HSE06@PBE gives wurtzite OZn (space group P63mc) (at p = 4 GPa) a theoretical band gap of 2.65 eV. In experiments on OZn (wurtzite, P63mc) at ambient pressure, the band gap is 3.35 eV (300 K, direct).
r²SCAN gives K2NiF4-type Ba2O4Sn a theoretical band gap of 3.42 eV.
GW (G0W0 from LDA) predicts that B1 CaS has a theoretical band gap of 4.13 eV. As measured, it has a band gap of 4.5 eV.
r²SCAN predicts that tetragonal PtS has a theoretical band gap of 0.69 eV. Experiment gives PtS (P42/mmc) a band gap of 1.4 eV (powder, diffuse reflectance).
HSE06 predicts that trigonal C2PtRb2 (space group P-3m1) has a theoretical band gap of 1.75 eV.
r²SCAN predicts that cubic FeH6Mg2 (space group Fm-3m) has a theoretical band gap of 2.45 eV.
HSE06 predicts that hexagonal BP (space group P-6m2) has a theoretical band gap of 1.07 eV. When BP (zinc blende, F-43m) is measured, the band gap is 2.0 eV.
PBE0@PBE gives rhombohedral GeMgN2 (space group R-3m) a theoretical band gap of 4.38 eV. In the lab, GeMgN2 (Pna21) shows a band gap of 4.28 eV (film, optical transmittance).
HSE06 gives half-Heusler NiSbSc (uniaxial [001] strain of -1.2%) a theoretical band gap of 0.33 eV. As measured, unstrained NiSbSc (F-43m) has a band gap of 0.38 eV (Arrhenius fit of resistivity).
PBEsol gives half-Heusler HfNiSn (under biaxial strain of +2.4% in the (001) plane) a theoretical band gap of 0.21 eV. In experiments on HfNiSn (F-43m), the band gap is 0.49 eV (roughly, above 200 K, from the activation of conduction, on a single crystal).
PBE0 gives ScInN2 (space group P3m1) a theoretical band gap of 3.20 eV.
LDA predicts that GaAl2N3 (space group I4/mmm) (-2.25% biaxial strain in the (100) plane) has a theoretical band gap of 2.80 eV. When GaAl2N3 (alloy, P63mc) is measured, the band gap is 4.87 eV (film, optical transmittance and reflectance).
r²SCAN gives cubic Au5Ca (space group F-43m) a theoretical band gap of 0.00 eV. Experimentally, Au5Ca (F-43m) has a band gap of 0 eV (AuBe5 type, a metal, no gap).
PBE gives Mg2Si (space group Fm-3m) (+0.8% uniaxial strain along [111]) a theoretical band gap of 0.18 eV. As measured, unstrained Mg2Si (Fm-3m) has a band gap of 0.77 eV (extrapolated to 0 K).
MS2 gives alpha-Sn (space group Fd-3m) (+1.5% biaxial strain in the (110) plane) a theoretical band gap of 0.00 eV. In the lab, unstrained Sn (α, Fd-3m) shows a band gap of 0.0 eV (0 K).
LDA predicts that tetragonal Al5Cu (space group P4/mmm) has a theoretical band gap of 0.00 eV.